{"formula": "Mg2Ni3P", "sg": "R-3m", "xc": "MACE-MPA-0 (machine-learned potential)", "V/N [A^3/atom]": 12.9}
{"formula": "KFe2Se2", "sg": "I4/mmm", "case": "at p = 1.5 GPa", "xc": "SevenNet-l3i5 (machine-learned potential)", "remark": "doubtful: it relaxed to a cell whose proportions differ from the given one's by over 8%", "V/N [A^3/atom]": 20.6}
{"formula": "BaFe2SnO6", "sg": "P4/mmm", "xc": "PBE", "V/N [A^3/atom]": 11.9}
{"formula": "InGa2Al5N8", "sg": "P-42m", "case": "(001) in-plane biaxial strain of -1%", "xc": "PBE", "V/N [A^3/atom]": 11.4}
{"formula": "PbSiP2", "sg": "P3m1", "case": "at p = 8 GPa", "xc": "PBE+D3(BJ)", "V/N [A^3/atom]": 21.2}
{"formula": "Co5Ge2Si3", "sg": "P4/mmm", "xc": "SevenNet-l3i5 (machine-learned potential)", "V/N [A^3/atom]": 11.5}
{"formula": "CsCaIBr2", "sg": "P4/mmm", "xc": "r²SCAN", "V/N [A^3/atom]": 40.6}
{"formula": "rock-salt GeTe", "measured": "volume = 27.27 Å³/atom (diffraction)", "xc": "PW91", "V/N [A^3/atom]": 27.3}
{"formula": "Ca2ZrRuO6", "sg": "Fm-3m", "xc": "PBEsol", "V/N [A^3/atom]": 12.5}
{"formula": "CoFe", "sg": "Pm-3m", "case": "at p = 6 GPa", "measured": "CoFe (Pm-3m) at ambient pressure: volume = 11.66 Å³/atom (diffraction)", "xc": "CHGNet 0.3.0 (machine-learned potential)", "V/N [A^3/atom]": 11.0}
{"formula": "Zr2MoN3", "sg": "Immm", "xc": "MACE-MPA-0 (machine-learned potential)", "V/N [A^3/atom]": 11.6}
{"formula": "NiCuAl2", "sg": "P4/mmm", "case": "+2% [001] uniaxial strain", "xc": "revPBE", "V/N [A^3/atom]": 13.0}
{"formula": "3R-MoS2", "sg": "R3m", "measured": "volume = 17.61 Å³/atom (diffraction)", "xc": "r²SCAN+rVV10", "V/N [A^3/atom]": 18.0}
{"formula": "Ruddlesden-Popper Sr2ZrO4", "sg": "I4/mmm", "case": "at p = 4 GPa", "xc": "PBE", "V/N [A^3/atom]": 15.3}
{"formula": "B2 RuTi", "sg": "Pm-3m", "measured": "volume = 14.47 Å³/atom (diffraction)", "xc": "revPBE", "V/N [A^3/atom]": 14.8}
{"formula": "Mg3CTe", "sg": "Pm-3m", "xc": "r²SCAN", "V/N [A^3/atom]": 17.8}